## Y8Si7O25(NO3) (space group Cm)
r²SCAN0 results
volume: 12.7 Å3/atom

## Sc2SnO2 (space group I4/mmm)
r²SCAN+rVV10 results
volume: 16.9 Å3/atom

## ScGeTe3 (space group P2_1/m)
r²SCANh results
volume: 30.8 Å3/atom

## InPt3Mg2 (space group Cmmm)
r²SCAN+rVV10 results
volume: 16.0 Å3/atom

## Nb3As (space group Pm-3n)
r2SCAN results
volume: 16.8 Å3/atom
lab value: Nb3As (P42/n): volume 17.22 Å³/atom (diffraction)

## aluminum selenide (space group Cc)
HSE06 results
volume: 25.4 Å3/atom
lab value: volume 24.63 Å³/atom (diffraction)

## α-AlCaBaF7
r2SCAN results
volume: 13.5 Å3/atom
lab value: volume 13.59 Å³/atom (293 K, diffraction)

## Ga6La (space group P4/nbm)
r2SCAN results
volume: 20.3 Å3/atom

## Mo2NbBaTe3 (space group P2_1/m)
r2SCAN results
volume: 27.2 Å3/atom

## Ag2Cu7 (space group I4/mmm)
LDA results
volume: 12.1 Å3/atom

## ordered Mg0.5Zn0.5SnO3 (space group R3)
r2SCAN results
volume: 11.3 Å3/atom

## ZnBi2O4 (space group P4/ncc)
r2SCAN results
volume: 15.6 Å3/atom